First-principles data

Q: What does r2SCAN+D3(BJ)-ATM give for 4H-GeC (-4.5% strain applied along the [0001] axis)?
A: The volume is 11.4 Å³ per atom.

Task: estimate the HISS result for Ca3NbAu4 (No. 123).
Answer: volume 22.1 Å³ per atom

Q: What does PET-OMat-S (machine-learned potential) give for LuCu2Si (Cmcm) (+2% biaxial strain in the (100) plane)?
A: The volume is 16.0 Å³ per atom.

In the lab, unstrained Y2SiO5 (C2/c) shows a volume of 13.83 Å³/atom (diffraction).
Task: estimate the GGA-PBEsol result for X2-Y2SiO5 (+1.5% isotropic strain within the (010) plane).
Answer: volume 13.6 Å³ per atom